## Zn<sub>5</sub>SSe<sub>4</sub> (space group R3m)
HSE results
theoretical smallest valence-to-conduction band gap at the same k-point: 2.541 eV
experiment: ZnS0.2Se0.8 (P63mc): band gap = 2.84 eV (nanostructure, UV-vis absorption edge)

## Zn<sub>2</sub>SSe (space group R3m), +2% isotropic strain within the (0001) plane
DD-RSH-CAM results
theoretical smallest valence-to-conduction band gap at the same k-point: 3.020 eV

## CaMg<sub>5</sub>As<sub>4</sub> (space group P-3m1), -1.5% isotropic strain within the (10-10) plane
r2SCAN-L results
theoretical smallest valence-to-conduction band gap at the same k-point: 1.852 eV

## AuInTe2 (space group P1), -1.6% biaxial strain in the (001) plane
DSH results
theoretical smallest valence-to-conduction band gap at the same k-point: 1.782 eV

## NbCuSe<sub>2</sub> (space group P6<sub>3</sub>mc)
HSE results
remark: doubtful
theoretical smallest valence-to-conduction band gap at the same k-point: 1.548 eV

## CsVCl<sub>6</sub> (space group F-43m)
MS2 results
theoretical smallest valence-to-conduction band gap at the same k-point: 1.330 eV

## Al<sub>5</sub>P<sub>2</sub>As<sub>2</sub>Sb (space group Imm2)
r²SCAN results
theoretical smallest valence-to-conduction band gap at the same k-point: 0.934 eV

## NaKInGaF<sub>6</sub> (space group F-43m), +3% shear deformation between [001] and [110]
HSE results
theoretical smallest valence-to-conduction band gap at the same k-point: 5.248 eV
total energy per atom referenced to zero strain: 0.615 meV per atom
σ<sub>shear</sub>: 0.450 GPa

## Y<sub>2</sub>CN<sub>2</sub>O<sub>2</sub> (space group P-3m1), +4.5% shear deformation between [11-20] and [1-100]
r2SCAN0 results
theoretical smallest valence-to-conduction band gap at the same k-point: 6.068 eV

## In<sub>2</sub>GaAl<sub>2</sub>P<sub>5</sub> (space group I-4m2), +0.75% shear deformation between [110] and [001]
r2SCAN+D3(BJ) results
theoretical smallest valence-to-conduction band gap at the same k-point: 1.841 eV

## Al<sub>3</sub>BN<sub>3</sub>P (space group P3m1), lattice fixed to that of Ga<sub>3</sub>BN<sub>3</sub>P
WC results
theoretical smallest valence-to-conduction band gap at the same k-point: 1.144 eV

## LaTaN<sub>2</sub>O (space group Pmc2<sub>1</sub>)
HISS+SOC results
theoretical smallest valence-to-conduction band gap at the same k-point: 2.942 eV
experiment: LaTaN2O (alloy, Imma): band gap = 2.0 eV (optical measurement)

## InGa2BAs4 (space group Pm)
r²SCAN results
remark: doubtful: the gap is so narrow that the bands may be crossed or inverted
theoretical smallest valence-to-conduction band gap at the same k-point: 0.060 eV

## β-tellurium(VI) oxide
sX-LDA results
theoretical smallest valence-to-conduction band gap at the same k-point: 2.783 eV

## MgGeS<sub>3</sub> (space group R-3)
HISS results
theoretical smallest valence-to-conduction band gap at the same k-point: 2.421 eV

## 15R-zinc monosulfide (space group R3m)
HSE12s results
theoretical smallest valence-to-conduction band gap at the same k-point: 3.603 eV
experiment: ZnS (cubic, F-43m): band gap = 3.67 eV (298 K)

## SrSnS<sub>2</sub> (space group Cm)
GGA-PBEsol results
theoretical smallest valence-to-conduction band gap at the same k-point: 0.245 eV

## MgCd<sub>2</sub>ZnSO<sub>3</sub> (space group Pm), uniaxially strained by +0.8% along [010]
r2SCAN+rVV10 results
theoretical smallest valence-to-conduction band gap at the same k-point: 0.940 eV

## zinc orthogermanate (space group I-42m), lattice fixed to that of Zn<sub>2</sub>SiO<sub>4</sub>
DD-r2SCANH results
theoretical smallest valence-to-conduction band gap at the same k-point: 5.592 eV
experiment: unstrained Zn2GeO4 (R-3): band gap = 4.9 eV (300 K)

## scheelite strontium tungsten oxide
HSE results
theoretical smallest valence-to-conduction band gap at the same k-point: 6.010 eV

## LuZrTaO<sub>6</sub> (space group P4<sub>2</sub>nm)
ωB97X results
theoretical smallest valence-to-conduction band gap at the same k-point: 10.40 eV

## KLiPdF6 (space group P312), on the lattice of RbLiPdF6
GGA-PBEsol results
theoretical smallest valence-to-conduction band gap at the same k-point: 2.342 eV

## Ga<sub>2</sub>TeSe (space group P-6m2), uniaxially strained by +2.4% along [11-20]
HSE06+D3 results
theoretical smallest valence-to-conduction band gap at the same k-point: 0.771 eV
total energy per atom referenced to zero strain: 3.636 meV per atom
uniaxial stress (tension positive): 1.877 GPa
experiment: GaTe0.5Se0.5 (alloy, monoclinic, C2/m): band gap = 1.8 eV (nanostructure, photoluminescence)

## Ca<sub>2</sub>SnSe<sub>2</sub>S (space group Imm2), +2.25% isotropic strain within the (001) plane
HSE results
theoretical smallest valence-to-conduction band gap at the same k-point: 1.899 eV